Within GGA-PBEsol, wurtzite gallium antimonide (at 2 GPa) (remark: doubtful: the gap is so narrow that the bands may be crossed or inverted) is found to have a calculated bandgap energy of 0.13 eV. In the lab, GaSb (P63mc) shows a band gap of 0.84 eV (nanostructure, monochromated valence EELS onset).
In₂SeS (Pm) (-2% uniaxial strain along [100]) was studied in revTPSS, where its calculated bandgap energy equals 0.78 eV.
Within r²SCAN, D03 Fe₃Ni (at 6 GPa) is found to have a total magnetic moment per atom of 2.27 μ_B/atom.
Within GGA-PBEsol, Ta₂TiN₃ (P6̄) is found to have a formation energy from the elements of -1.45 eV atom⁻¹.